First-principles data

| formula | space group | system | lab value | method | mean atomic volume [Å3/atom] |
|---|---|---|---|---|---|
| Pd6 Se1 | R-3m | +2% [1-100] uniaxial strain | - | PET-OMat-S (machine-learned potential) | 16 |
| In2Ga2SeTe3 | R3m | - | - | r2SCAN | 27 |
| C4 Mo2 Si1 Zr1 | P3m1 | +1% biaxial strain parallel to (11-20) | - | PBEsol | 13 |
| Ba1 Hf1 Nb2 O8 | P-3m1 | - | - | HSE06 | 18 |
| L10 NbIr | - | -0.8% biaxial strain parallel to (100) | unstrained NbIr (P4/mmm): volume = 15.66 Å³/atom (diffraction) | r2SCAN | 16 |
| Au2 Pd1 | Cmmm | - | - | PET-OMat-S (machine-learned potential) | 17 |
| Ag1 Au3 In5 | I-4m2 | - | - | PET-OMat-S (machine-learned potential) | 24 |
| Pd1 Sn3 | Cmce | - | volume = 22.45 Å³/atom (diffraction) | PBEsol | 22 |